Simulation summary

PBEsol run on HfSi₂O₆ in C222, #21 (remark: doubtful) finished: harmonic average of the effective mass of holes over crystal directions = 1.955 mₑ
PBEsol run on silver nickel antimonide (AgNi₂Sb) in R3̄m, #166, under 4.5 GPa pressure finished: DOS within ~0.2 eV of E_F = 0.515 states/eV per atom
BLYP run on Hf₄CN₃ in I4/mmm, #139, under 16 GPa pressure finished: DOS within ~0.2 eV of E_F = 0.245 states/eV per atom
PBE run on sodium oxide (NaO) in Immm, #71, -2.4% isotropic strain within the (010) plane finished: lowest ω_opt(Γ) (< 0 if imaginary) = 204.1 cm⁻¹, ⟨ε_∞⟩ = 2.392, orientationally averaged refractive index in the long-wavelength limit = 1.546
MACE-MPA-0 (machine-learned potential) run on sodium copper chloride (Na₃CuCl₄) in P4̄3m, #215 finished: lowest ω_opt(Γ) (< 0 if imaginary) = 60.55 cm⁻¹
r2SCAN+rVV10 run on Pb4SiC3 in P3m1 finished: DOS within ~0.2 eV of E_F = 0.293 states/eV per atom
r2SCAN run on Ge3Sn in P-6m2 (remark: doubtful) finished: Fermi velocity averaged over the Fermi surface = 12.31 10⁵ m/s
non-SCC DFTB (tight binding) run on SiC in Amm2, #38, +2% isotropic strain within the (001) plane finished: energy difference ΔE with respect to the unstrained lattice = 10.73 meV atom⁻¹, average in-plane stress (tensile positive) = 7.290 GPa
Tersoff (force field) run on zincite (ZnO), uniaxially strained by -1% along [0001] finished: energy difference ΔE with respect to the unstrained lattice = 0.543 meV atom⁻¹, uniaxial stress (tension positive) = -1.468 GPa
PBE run on beta-WSi₂, -1.5% isotropic strain within the (0001) plane finished: volume = 13.3 Å3/atom [expt.: unstrained WSi2 (I4/mmm): volume = 13.48 Å³/atom (diffraction)]
EAM (force field) run on WMo₂Al intermetallic in Ama2, #40, +2.4% uniaxial deformation along [001], cell otherwise fixed finished: energy difference ΔE with respect to the unstrained lattice = 11.40 meV atom⁻¹, uniaxial stress (tension positive) = 9.142 GPa
PBEsol run on titanium niobium carbide (TiNbC₂) in R3̄m, #166, +5.4% [11̄00]/[112̄0] shear strain finished: DOS within ~0.2 eV of E_F = 0.323 states/eV per atom, Fermi velocity averaged over the Fermi surface = 5.978 10⁵ m/s, energy difference ΔE with respect to the unstrained lattice = 20.89 meV atom⁻¹, σ_shear = 11.70 GPa
PBEsol run on mercury barium iron oxide (HgBa₂FeO₄) in P4/mmm, #123 finished: volume = 18.1 Å3/atom
HSE03 run on Mo2SeS3, sheet, -0.8% biaxial strain in its plane finished: calculated energy band gap = 2.21 eV
PBE run on γ-Fe (remark: not the ground state) finished: magnetic moment per atom = 1.04 μ_B/atom [expt.: Fe (fcc, Fm-3m): saturation moment per atom = 2.5 μB (film, metastable fcc, epitaxial, high-spin, lattice constant 3.65 A)]
PBEsol run on rock-salt ScN finished: volume = 11.1 Å3/atom [expt.: volume = 11.39 Å³/atom (diffraction)]
EAM (force field) run on 2H-Ag, +2.4% isotropic strain within the (101̄0) plane (remark: without LO-TO splitting) finished: highest optical phonon frequency at Γ = 150 cm⁻¹
PBE run on Ba2InNbO6 in P4/mmm, +1% biaxial strain in the (001) plane finished: volume = 15.0 Å3/atom
MACE-MPA-0+D3(BJ) (machine-learned potential) run on platinum sulfide (PtS₂) in P3̄m1, #164, +2% (0001) biaxial strain, out-of-plane dimension fixed (remark: doubtful: it relaxed to a cell whose proportions differ from the given one's by over 8%) finished: lowest ω_opt(Γ) (< 0 if imaginary) = 276.9 cm⁻¹
r2SCAN0 run on lead yttrium niobium oxide (Pb₂YNbO₆) in Fm3̄m, #225 finished: calculated energy band gap = 4.66 eV
LDA run on manganese chromium oxide (MnCr₂O₄) in I4₁md, #109 finished: lattice parameter a = 5.879 Å, c = 8.041 Å, theoretical density = 5.327 g/cc, average nearest-neighbor distance = 1.951 Å [expt.: MnCr2O4 (spinel, Fd-3m): density = 4.97 g/cm³]
AM05 run on NbSiC₂ in P3m1, #156 finished: DOS within ~0.4 eV of E_F = 0.292 states/eV per atom
LDA run on NaSbO₃ in P4/mbm, #127, under 8 GPa pressure finished: lattice parameter a = 5.270 Å, c = 3.882 Å, theoretical density = 5.937 g/cc, average nearest-neighbor distance = 2.022 Å, mean bond length between the Sb site and its 6 nearest neighbours = 1.940 Å [expt.: NaSbO3 (brizziite, R-3) at ambient pressure: density = 4.95 g/cm³ (calculated from X-ray cell)]
PET-OMAD-S (machine-learned potential) run on Sr in Fm-3m finished: Hill-averaged shear modulus G_H = 6.41 GPa, VRH-averaged elastic modulus E = 16.25 GPa, elastic stiffness c11 = 14.97 GPa, elastic stiffness c12 = 9.98 GPa, elastic stiffness c44 = 11.80 GPa, polycrystalline Poisson's ratio ν (Hill average) = 0.267 [expt.: shear modulus = 6.03 GPa (α (A1), 298 K), Young's modulus = 15.7 GPa (fcc, 300 K, annealed), C11 = 17 GPa (from measured phonon spectra), C12 = 12.04 GPa (from measured phonon spectra), C44 = 9.9 GPa (from measured phonon spectra), Poisson's ratio = 0.28 (fcc, polycrystal)]
r2SCAN run on tantalum molybdenum nitride (Ta₃Mo₃N₄) in P4mm, #99 finished: calculated energy band gap = 0.00 eV
PBE run on aluminum oxide (Al₂O₃) in R3m, #160 finished: lattice parameter a = 3.035 Å, c = 17.50 Å, theoretical density = 3.639 g/cc, average nearest-neighbor distance = 1.883 Å, minimum first-shell distance around O = 1.752 Å, largest O–ligand distance in the first coordination shell = 2.006 Å [expt.: Al2O3 (phase not stated): density = 3.9 g/cm³ (fiber)]
HSE06 run on TiSiO₄ in Pmma, #51 finished: calculated energy band gap = 4.89 eV
PET-OMAD-S (machine-learned potential) run on SnGa intermetallic in Aem2, #39 finished: volume = 25.1 Å3/atom
HSE06@PBE run on strontium tin oxide (SrSnO₃) in Imma, #74, -0.75% isotropic strain within the (001) plane finished: calculated energy band gap = 3.17 eV [expt.: unstrained SrSnO3 (Pnma): band gap = 4.1 eV]
PBE run on wurtzite CdTe in P6₃mc, #186, relaxed from Cmc2_1 finished: elastic stiffness c33 = 63.50 GPa, elastic stiffness c44 = 11.33 GPa, energy relative to wurtzite = 0.00 meV atom⁻¹, polycrystalline Poisson's ratio ν (Hill average) = 0.333, longitudinal wave speed c_L in a polycrystal = 3.105 km/s, v_t (polycrystal) = 1.554 km/s [expt.: CdTe (zincblende, F-43m): Poisson's ratio = 0.41, longitudinal speed of sound = 3.4 km/s (300 K), transverse speed of sound = 1.7 km/s (300 K)]
PBE run on magnesium zinc oxide (Mg₄Zn₃O₇) in Imm2, #44, +2% isotropic strain within the (010) plane finished: calculated energy band gap = 1.87 eV
PBEsol run on purple plague (AuAl₂) in Fm3̄m, #225 finished: bulk modulus = 115 GPa